Crystal; Symmetry; Theory; Result; observed
monoclinic Li2ZrO3; C2/c; DFT (r2SCAN); "44 component of the elastic stiffness tensor in Voigt notation 51.0 GPa; 55 component of the elastic stiffness tensor in Voigt notation 59.1 GPa; 66 component of the elastic stiffness tensor in Voigt notation 60.3 GPa; 15 component of the elastic stiffness tensor in Voigt notation 44.9 GPa; 25 component of the elastic stiffness tensor in Voigt notation -8.2 GPa; 35 component of the elastic stiffness tensor in Voigt notation 16.3 GPa"; -
tetragonal Cu1 Si3 Sr1; I4mm, #107; DFT (r2SCAN); "absolute value of eQV_zz/h at the copper nucleus 6.91 MHz; frequency of the uppermost Cu NQR line 3.46 MHz"; -
monoclinic Rb1 Sc1 Se4 Si1; P2_1/m, #11; r²SCAN+rVV10; VB1–VB2 splitting 0.37 eV; -
monoclinic Cu2 Ga1 In1 Se2 Te2; C2, #5; r²SCAN+rVV10; "EFG tensor eigenvalue Vzz for In 1.87 ×10²¹ V/m²; asymmetry parameter η of the In EFG tensor 0.79; absolute value of eQV_zz/h at the indium nucleus 34.9 MHz; frequency of the uppermost In NQR line 5.52 MHz; EFG tensor eigenvalue Vzz for Ga -1.40 ×10²¹ V/m²; asymmetry parameter η of the Ga EFG tensor 0.02"; -
tetragonal Cu2 Ge2 Yb1; I4/mmm, #139; DFT (r2SCAN); "electron occupation of the 5d subshell per ytterbium atom 2.0; ytterbium 5d band centre (filled states only, Fermi level at zero) -4.14 eV; electron occupation of the 4f subshell per ytterbium atom 13.7; ytterbium 4f band centre (filled states only, Fermi level at zero) -0.33 eV; electron occupation of the 3d subshell per copper atom 9.7; copper 3d band centre (filled states only, Fermi level at zero) -3.47 eV"; -
rhombohedral Ni3 Se2 Sn2; R-3m, #166; DFT (r2SCAN); "N_3d(EF) of Ni in states/(eV·Ni atom) 0.67; N_5s(EF) of Sn in states/(eV·Sn atom) 0.19; N_5p(EF) of Sn in states/(eV·Sn atom) 0.19; N_4p(EF) of Se in states/(eV·Se atom) 0.35"; -
orthorhombic As2 Si2 Ti5; Cmce, #64; DFT (r2SCAN); "ε2^inter(0.5 eV) 75; ε2^inter(0.75 eV) 50; ε2^inter(1 eV) 37; ε2^inter(1.25 eV) 27; ε2^inter(1.5 eV) 22; ε2^inter(2 eV) 14"; -
rhombohedral Er1 K1 O2; R-3m, #166; DFT (r2SCAN); cell volume per atom 16 A^3/atom; volume = 15.78 Å³/atom (diffraction)